First-principles data

| compound | space group | system | method | remark | result | experimental value |
|---|---|---|---|---|---|---|
| hexagonal Sc5Ge3 | P63/mcm | uniaxial [1-100] strain of +2.4%, laterally clamped | r2SCAN | - | average DOS within approximately ±0.4 eV of the Fermi level 0.603 states/eV per atom; energy relative to the unstrained structure 7.264 meV/atom; uniaxial stress (+ tensile, − compressive) 4.663 GPa | - |
| trigonal Ba3HfMn2O9 | P3m1 | - | HSE06 | - | calculated energy gap 2.82 eV | - |
| orthorhombic RbPaF6 | Cmme | external pressure of 5 GPa | PBE0 | - | calculated energy gap 7.20 eV | - |
| SiAsS3 | C2/m | - | GW (G₀W₀@PBE) | - | calculated energy gap 2.49 eV | - |
| K2TiBr6 | I4/m | - | PBEsol | - | Hill-averaged shear modulus G_H 4.98 GPa; Hill-averaged Young's modulus 13.29 GPa; c11 23.44 GPa; c12 5.06 GPa; c13 11.04 GPa | - |
| monoclinic ZnN6 | C2 | biaxial ε_∥ = -3%, (001) plane | r2SCAN | - | reciprocal of the direction-averaged inverse hole effective mass 1.548 m_e; energy relative to the unstrained structure 5.370 meV/atom; average of the two in-plane principal stresses (tension taken as positive) -1.662 GPa | - |
| tetragonal HfNI | P4/nmm | - | rev-vdW-DF2 | - | calculated energy gap 1.90 eV | - |
| cubic HfMnCoRh | F-43m | uniaxial [001] strain of +1%, laterally clamped | PBEsol+DMFT | - | largest lasting magnetic moment of any d shell in the paramagnetic regime 3.862 μB; instantaneous d-shell moment (maximum over sites) 3.973 μB | - |
| AgAuCdO2 | C2/c | - | SevenNet-0 (machine-learned potential) | - | lowest ω_opt(Γ) (< 0 if imaginary) 32.09 1/cm | - |
| rhombohedral TiSHCl | R3m | - | LDA | - | calculated min. direct gap 1.373 eV | - |
| trigonal TaNbVN3 | P3m1 | biaxial ε_∥ = +0.5%, (0001) plane | rev-vdW-DF2 | - | average DOS within approximately ±0.2 eV of the Fermi level 0.140 states/eV per atom; energy relative to the unstrained structure 1.159 meV/atom; average of the two in-plane principal stresses (tension taken as positive) 3.603 GPa | - |
| Li3PO4 | I-42m | - | r2SCAN-L | - | conduction-band effective mass 0.62 m_e | - |
| ZrPdGe | Pnma | - | HSE06 | - | incompressibility 162 GPa | - |
| trigonal Pt3Co4Ge4 | P3m1 | - | r2SCAN | - | average DOS within approximately ±0.4 eV of the Fermi level 0.528 states/eV per atom; spin polarization near E_F -25.59 %; largest on-site spin moment 1.735 μB | - |
| trigonal Cs6OSe2 | P-3m1 | with the lattice vectors of Rb6OSe2 | PBEsol | doubtful | reciprocal of the direction-averaged inverse hole effective mass 1.131 m_e | - |
| orthorhombic ordered Ca4Mg2.5Zn0.5 | Cmmm | - | SG4 | - | average DOS within approximately ±0.4 eV of the Fermi level 0.810 states/eV per atom | - |
| NbNi2 | Fd-3m | - | revTPSS | - | average DOS within approximately ±0.2 eV of the Fermi level 1.699 states/eV per atom | - |
| BaMoO4 | I41/a | at 16 GPa | PBEsol | - | c11 164.2 GPa; c12 162.5 GPa; c13 102.4 GPa; c33 130.4 GPa; c44 26.88 GPa | - |
| rhombohedral Pb2CoTeO6 | R-3 | - | HSE12s | - | magnetic moment 0.30 μ_B/atom | - |
| orthorhombic Fe4Co2PtNi3 | Amm2 | - | PBEsol | - | E_f -0.05 eV atom⁻¹ | - |
| tetragonal MnFe2MgN | P4/mmm | biaxial ε_∥ = -1%, (001) plane | r2SCAN | doubtful: it relaxed to a cell whose proportions differ from the given one's by over 8% | calculated energy gap 0.00 eV | - |
| rhombohedral BaCa2Cu2Ga2 | R-3m | - | PET-OMat-S (machine-learned potential) | - | E_f -0.25 eV atom⁻¹ | - |
| tetragonal Cu2In2O2SSe | P4mm | with the lattice vectors of Cu2Bi2O2SSe | r2SCAN+D3(BJ) | - | average DOS within approximately ±0.2 eV of the Fermi level 0.249 states/eV per atom | - |
| tetragonal ordered Hf0.75Ti0.25O2 | I-42m | - | MS-PBEl | - | volume per atom 10.9 Å^3/atom | - |
| monoclinic InSbSe2 | C2/c | - | PBEsol | - | E_f -0.23 eV atom⁻¹ | - |
| orthorhombic Sr2LiAgIn4Si2 | Amm2 | - | r2SCAN | doubtful: the result may have an error that comes from the set-up or the analysis | avg. 1NN shell distance (Si site) 2.739 Å | - |
| monoclinic CsBiH | C2/m | - | r2SCAN | doubtful: the gap is so narrow that the bands may be inverted | reciprocal of the direction-averaged inverse hole effective mass 0.404 m_e | - |
| monoclinic C9H9ClO3 | P21 | external pressure of 0.5 GPa | r2SCAN+D3(BJ) | doubtful: two programs disagree under rVV10 | c lattice constant 10.43 Å | C9H9ClO3 (P21): a = 6.377, b = 6.972, c = 10.514 Å (122 K, on the paper's own axes) |
| orthorhombic BaRuN3 | Cmcm | - | OFR2 | - | average DOS within approximately ±0.2 eV of the Fermi level 0.331 states/eV per atom; structural energy difference relative to the Pmc21 form -60.54 meV/atom | - |
| tetragonal Cs4WO5 | I4 | - | HSE06 | - | calculated energy gap 4.22 eV | - |
| orthorhombic Rh3Co13 | Cmm2 | biaxial ε_∥ = +2%, (010) plane | PBEsol | doubtful | energy relative to the unstrained structure 12.25 meV/atom | - |
| OII-HfO2 | - | - | HSE06 | - | calculated energy gap 4.93 eV | HfO2 (amorphous): band gap = 5.7 eV (electron energy loss spectroscopy) |